DFT results

* copper aluminium diselenide (space group P63/mmc): GGA-PBEsol volume 22 Å³ per atom [observed: CuAlSe2 (I-42d): volume = 21.54 Å³/atom (diffraction)]
* In2Al3P4Sb (space group Cm): r²SCAN volume 24 Å³ per atom
* Sr2GeF8 (space group C2/m): r²SCAN volume 15 Å³ per atom
* Ti3CrAl2C2 (space group P3m1): r²SCAN volume 13 Å³ per atom
* CoAg5Al (space group I4mm): GGA-PBEsol volume 16 Å³ per atom
* hcp Rb (space group P63/mmc): vdW-DF volume 77 Å³ per atom [observed: Rb (Im-3m): volume = 88.70 Å³/atom (90 K, diffraction)]
* HfPo (space group P63/mmc): GGA-PBEsol volume 25 Å³ per atom [observed: volume = 23.95 Å³/atom (diffraction)]
* scheelite-type calcium tungsten oxide: r²SCAN volume 13 Å³ per atom [observed: volume = 13.03 Å³/atom (diffraction)]
* SrNiS3 (space group P63/mmc): GGA-PBEsol volume 19 Å³ per atom
* ordered GaSb0.25As0.75 (space group Cm), uniaxially strained by -1.5% along [001]: LDA volume 24 Å³ per atom
* V4W4Sn (space group Imm2), P = 2 GPa: MACE-MPA-0 (machine-learned potential) volume 15 Å³ per atom
* Ba2Cu2AsSbF2 (space group P4mm): r²SCAN volume 22 Å³ per atom